Bi6Al5IrTe6O36 (space group P321) by r²SCAN → net moment 0.0 μB/atom
Al₃AsS₃ (space group Pmn2₁, no. 31) by r²SCAN+rVV10 → volume 22 Å³/atom
Si₃N₄ (space group P2/m, no. 10) by r²SCAN → density 2.91 g/cm³, cohesive energy 5.91 eV/atom; vs experiment: Si3N4 (phase not stated): density = 3.18 g/cm³ (ceramic, >99% pure); Si3N4 (α, P31c): cohesive energy = 3993.2 kJ/mol
AgCd₁₁Zn₄Te₁₅F (space group Cm, no. 8) by HSEsol → volume 32 Å³/atom
AgVO4 (space group C2/c) by r²SCAN+U → bulk modulus 40 GPa
Zr₂₀Sb₁₂N₃I (space group P3̄1m, no. 162) by r²SCAN → density 7.65 g/cm³, cohesive energy 5.41 eV/atom, states at Fermi level 0.43 per eV per atom
titanium niobium carbide TiNbC₂ (space group I4₁/amd, no. 141), H at an interstitial site by r²SCAN (remark: in a cell of 16 atoms) → binding energy of one added H atom -1.42 eV, volume that one added H atom takes up 2.9 Å³
barium tungsten nitride BaW₄N₆ (space group Pmm2, no. 25) by r²SCAN → bulk modulus 221 GPa
indium gallium antimonide InGa₃Sb₄ (space group P4̄3m, no. 215) by the study of doping limits (r²SCAN+rVV10, against HSE06's band edges) → n-type doping limit below the conduction-band bottom -0.50 eV, p-type doping limit above the valence-band top -0.75 eV
gadolinium zirconium tantalum oxide GdZr₆TaO₁₆ (space group I4̄m2, no. 119) by HSE → calculated band gap 5.3 eV
KLiZnGeAs4 (space group I-4) by r²SCAN+rVV10 → net moment 0.0 μB/atom
potassium zirconium telluride K₂Zr₃Te₄ (space group R3m, no. 160) by rev-vdW-DF2 → volume 30 Å³/atom
tantalum molybdenum sulfide Ta₄MoS₁₀ (space group Cm, no. 8) by r²SCAN+rVV10 (remark: the magnetic order is undecided) → largest atomic moment 0.33 μB, magnetisation 0.08 T, size of the spin polarisation at Fermi level 39 %, lead of parallel spins over the best other order 0.0 meV per magnetic atom
CuBS₂ (space group Pca2₁, no. 29) by HSE → calculated least direct gap 3.10 eV; vs experiment: CuBS2 (I-42d): band gap = 3.61 eV (powder, UV-Vis diffuse reflectance)
Cu₃In intermetallic (space group P6₃/mmc, no. 194) by r²SCAN → volume 14 Å³/atom
lead zirconium oxide Pb₃Zr₁₂O₁₀ (space group Fm3̄m, no. 225) by r²SCAN → net moment 0.0 μB/atom